Computed values

PET-OMat-S (machine-learned potential) gives tungsten mononitride (P6₃mc) (biaxial ε∥ = +1.2%, (10-10) plane) an energy relative to the unstrained cell of 5.749 meV/atom and a mean in-plane stress, positive in tension of 6.469 GPa. HSE06@PBE predicts that Ge4 S1 Se3 (Pm) (uniaxial strain ∥ [010]: -2.25%) (remark: doubtful: the step to a band edge, which was taken from another method's bands, may not hold here) has a calculated band gap of 1.3 eV. Experimentally, GeS0.25Se0.75 (alloy, Pnma) has a band gap of 1.27 eV (nanostructure, diffuse reflectance). PBE+D2 gives Al1 B1 N1 P1 (P-6m2) a formation energy of -0.5 eV/atom. HSE06@PBE gives NaLiS₂ (sodium lithium sulfide) (P3m1) a calculated band gap of 2.2 eV. DFT (PBE) predicts that Al1 B1 In2 N4 (Cm) has a calculated smallest direct gap of 0.671 eV. DFT-LDA gives an isolated sheet of SnSc₂Te₄ (tin scandium telluride) an electron affinity of 4.8 eV. r2SCAN meta-GGA predicts that ZrAl3-type Pd₃Tl (I4/mmm) has a volume of 17 Å³/atom. DFT (PBE) predicts that N8 Si3 Zr3 (R3) has a density of 4.634 g/cm³, a mean distance to the nearest neighbour of 1.814 Å, a lattice constant a of 9.299 Å, a lattice constant c of 6.746 Å and a mean distance from the Si site to its 4 nearest neighbours of 1.785 Å. rev-vdW-DF2 predicts that Sb4 Se3 Te3 (C2/m) (strained +4.5% in shear between [010] and [100]) has an energy relative to the unstrained cell of 4.039 meV/atom and a shear stress of 0.930 GPa. HSE06@PBE gives Li2NbBiO6 (R-3) a calculated smallest direct gap of 3.278 eV. PET-OMat-S (machine-learned potential) predicts that Cd3 Hg1 S1 Te3 (Pmm2) has a formation energy of -0.4 eV/atom. MACE-MPA-0 (machine-learned potential) predicts that VNb₂TaC₄ (vanadium niobium tantalum carbide) (R3m) (uniaxial strain ∥ [0001]: +0.5%) has an energy relative to the unstrained cell of 0.319 meV/atom and a uniaxial stress, positive in tension of 1.892 GPa.